At the RPBE level, the (0001) surface of Ti3NbIn2N2 (P3m1) shows an adsorption energy of N by RPBE of -2.38 eV.
At the r2SCAN level, the (10-10) face of Ge1 N2 Ti3 (P63/mmc) shows a work function of 3.3 eV.
According to r2SCAN, Co2 Ga4 Mn1 (P4/mmm) has a density of 7.85 g/cm³, an energy above competing phases of 31 meV/atom, a cohesive energy of 3.62 eV/atom and a states at Fermi level of 0.34 per eV per atom.
According to r2SCAN, NiNb2O6 (P42/mnm) has a density of 5.58 g/cm³, an energy above competing phases of 29 meV/atom and a cohesive energy of 6.36 eV/atom.
According to r²SCAN+U, a neutral O vacancy defect in O4 Ti1 V2 (Fd-3m) has a change of the net moment by a vacancy of 0.00 μB.
At the r2SCAN level, Pb2 Rh3 Sb1 (P6/mmm) shows a volume of 20 Å³ per atom.
According to r²SCAN+rVV10, O10 U2 Y3 (C2/m) has an elongation of the equilibrium shape of 1.11, a flatness of the equilibrium shape of 1.06, a share of the equilibrium shape on its main form of face of 56 %, a mean surface energy of the equilibrium shape of 1.077 J/m², a formation energy of a 5 nm particle of -3.694 eV per atom and a sphericity of the equilibrium shape of 0.85.
According to r2SCAN, the (100) face of Cr1 O4 Ta1 (I41md) has a surface energy of 1.1 J/m².
At the r2SCAN level, Pt15GeB16 (Cm) shows a volume of 12 Å³ per atom.
Experiment gives Pb1 Se1 (Fm-3m) a cohesive energy of 523 kJ/mol, or 2.71 eV per atom (heats of formation). Experiment gives Pb1 Se1 (cubic, Fm-3m) a density of 8.15 g/cm³. According to r²SCAN+rVV10, Pb1 Se1 (Cmcm) has a density of 8.36 g/cm³, an energy above competing phases of 35 meV/atom and a cohesive energy of 3.54 eV/atom.
Experimentally, BPO4 (I-4) has a bulk modulus of 56 GPa (powder, high-pressure X-ray diffraction). According to r2SCAN, cristobalite-type BPO4 has a bulk modulus of 64 GPa.
At the RPBE level, the (121) surface of Tb3Cu4Sn2Ge2 (Immm) shows an adsorption energy of C by RPBE of 2.60 eV.